{"formula": "La2CoRu2Ni", "sg": "C2/m, no. 12", "xc": "PBEsol", "net magnetic moment [μB/atom]": 0.2}
{"formula": "CoAg2AuIn2", "sg": "P3m1, no. 156", "case": "on the lattice of CoAg2CuIn2", "xc": "PBEsol", "density of states within about 0.2 eV of the Fermi level [states/eV per atom]": 0.640, "spin polarisation near the Fermi level [%]": -46.75, "largest spin moment on one atom [μB]": 0.743}
{"formula": "ZnTl3AsSe4", "sg": "P1, no. 1", "case": "+0.5% biaxial strain in the (001) plane", "xc": "HSE06", "lattice constant a [Å]": 6.001, "lattice constant b [Å]": 7.289, "lattice constant c [Å]": 7.304, "density [g/cm³]": 6.666, "mean distance to the nearest neighbour [Å]": 2.564, "shortest distance from Tl to its first shell of neighbours [Å]": 2.653}
{"formula": "VTaS4", "sg": "P21212, no. 18", "xc": "r²SCAN", "calculated band gap [eV]": 0.0}
{"formula": "CdMg7S6Se2", "sg": "P3m1, no. 156", "xc": "LDA", "remark": "doubtful: it includes the strain energy of another functional's geometry", "formation energy [eV/atom]": -1.3}
{"formula": "LuNbO4", "sg": "I41/a", "case": "on the lattice of LuBiO4", "xc": "HSE06", "calculated band gap [eV]": 5.4}
{"formula": "LaNiBi2", "sg": "P4/nmm, no. 129", "case": "on the lattice of LaNiSb2", "xc": "PBEsol+DMFT", "calculated band gap [eV]": 0.0}
{"formula": "PbHg2S3", "sg": "Cc, no. 9", "case": "on the lattice of CdHg2S3", "xc": "r²SCAN", "mean distance to the nearest neighbour [Å]": 2.449, "mean distance from the Pb site to its 4 nearest neighbours [Å]": 2.854}
{"formula": "YIn3N4", "sg": "Pm-3m", "case": "on the lattice of ScIn3N4", "xc": "r²SCAN", "shear modulus (Hill average) [GPa]": 131.0, "Young's modulus (Hill average) [GPa]": 331.0, "elastic constant C11 [GPa]": 404.8, "elastic constant C12 [GPa]": 146.6, "elastic constant C44 [GPa]": 132.4}
{"formula": "Cu2Se3", "sg": "Cmcm, no. 63", "case": "+0.8% biaxial strain in the (010) plane", "xc": "r²SCAN+rVV10", "longest distance from Cu to its first shell of neighbours [Å]": 2.662, "strain normal to the (010) plane [%]": -0.917}
{"formula": "In2AlGaP2As2", "sg": "P1, no. 1", "xc": "HSE06", "calculated band gap [eV]": 1.4}
{"formula": "Mo2W2S7Te", "sg": "P3m1, no. 156", "case": "-0.8% uniaxial strain along [11-20]", "xc": "r²SCAN+D3(BJ)", "remark": "doubtful: two programs disagree under rev-vdW-DF2", "mean electron effective mass [m_e]": 0.43}
{"formula": "TiAlO3", "sg": "Pnma, no. 62", "case": "+1.5% biaxial strain in the (001) plane", "xc": "PBEsol", "volume [Å³/atom]": 9}
{"formula": "ZrGeO4", "sg": "I41/a", "case": "-1% biaxial strain in the (001) plane", "xc": "HSE06", "calculated smallest direct gap [eV]": 6.166, "energy relative to the unstrained cell [meV/atom]": 3.414, "mean in-plane stress, positive in tension [GPa]": -5.053}
{"formula": "VCrFe4Pt18", "sg": "I4/mmm, no. 139", "xc": "r²SCAN", "remark": "not the ground state", "net magnetic moment [μB/atom]": 1.0}
{"formula": "Co2PtCu4", "sg": "Imm2, no. 44", "xc": "SevenNet-l3i5 (machine-learned potential)", "bulk modulus [GPa]": 195}
{"formula": "Hf8NiAu3", "sg": "P4/mmm, no. 123", "case": "on the lattice of Hf8NiCu3", "xc": "LDA", "density of states within about 0.4 eV of the Fermi level [states/eV per atom]": 0.510}
{"formula": "Ca2Ir4InGe3", "sg": "P-4m2, no. 115", "xc": "PBEsol", "elastic constant C33 [GPa]": 209.1, "elastic constant C44 [GPa]": 35.35, "Poisson's ratio (Hill average)": 0.369, "longitudinal speed of sound in a polycrystal [km/s]": 4.292, "transverse speed of sound in a polycrystal [km/s]": 1.955, "elastic Debye temperature [K]": 248.4}
{"formula": "In4SiS4", "sg": "Cc, no. 9", "xc": "HSE06", "calculated smallest direct gap [eV]": 0.976}
{"formula": "SiCl4", "sg": "I-43m", "xc": "r²SCAN+D3(BJ)", "onset of strong absorption (10 per μm) [eV]": 7.008, "reflectance at 589 nm [%]": 5.738, "refractive index at 589 nm": 1.630, "extinction coefficient at 589 nm": 0.000, "refractive index at 193 nm": 1.962, "extinction coefficient at 193 nm": 0.000}
{"formula": "rutile SnO2", "case": "+1.5% biaxial strain in the (100) plane", "experimental value": "unstrained SnO2 (P42/mnm): band gap = 3.6 eV (300 K, optical)", "xc": "HSE06", "calculated smallest direct gap [eV]": 2.744, "hole mass (harmonic mean over directions) [m_e]": 1.431, "energy relative to the unstrained cell [meV/atom]": 5.059, "mean in-plane stress, positive in tension [GPa]": 4.449}
{"formula": "BeMg2SSe2", "sg": "Imm2", "xc": "r²SCAN", "shear modulus (Hill average) [GPa]": 25.05, "Young's modulus (Hill average) [GPa]": 66.27, "Poisson's ratio (Hill average)": 0.323, "longitudinal speed of sound in a polycrystal [km/s]": 5.519, "transverse speed of sound in a polycrystal [km/s]": 2.823}
{"formula": "HgPbSe", "sg": "P4/nmm, no. 129", "xc": "LDA", "remark": "doubtful: it includes the strain energy of another functional's geometry", "formation energy [eV/atom]": -0.3}
{"formula": "Ta5W4Ru", "sg": "P4/mmm, no. 123", "xc": "N12", "formation energy [eV/atom]": -0.2}
{"formula": "TiHf2S5Se", "sg": "Cm, no. 8", "xc": "TM", "hole mass (harmonic mean over directions) [m_e]": 0.295}
{"formula": "AlSiGe2C3N", "sg": "Pm, no. 6", "xc": "TASK", "mean electron effective mass [m_e]": 0.35}
{"formula": "Sc2Se2Te", "sg": "Immm, no. 71", "xc": "LDA", "remark": "without LO-TO splitting", "highest zone-center phonon frequency [cm-1]": 258}
{"formula": "K2GeBr4", "sg": "I4/mmm, no. 139", "xc": "PBEsol", "volume [Å³/atom]": 34}
{"formula": "hexagonal InN", "case": "+3.38% shear strain between [1-100] and [11-20]", "experimental value": "unstrained InN (P63mc): band gap = 0.7 eV (approximate)", "xc": "r²SCAN+D4", "calculated band gap [eV]": 0.0}
{"formula": "Cu3AgZn2Si2Te8", "sg": "C2, no. 5", "xc": "HSE06", "volume [Å³/atom]": 28}
{"formula": "Fe6InGe", "sg": "P4/mmm, no. 123", "xc": "PBEsol", "net magnetic moment [μB/atom]": 1.7}
{"formula": "Hg3GeO4", "sg": "P1", "xc": "r²SCAN+rVV10", "remark": "doubtful: it includes the strain energy of another functional's geometry", "formation energy [eV/atom]": -0.9}